Er3NiAl3Ge2 (P-62m): calculated and measured properties

Volume
- calculated, r²SCAN: 18.64 Å³/atom
- expt.: 18.65 Å³/atom (295 K, diffraction)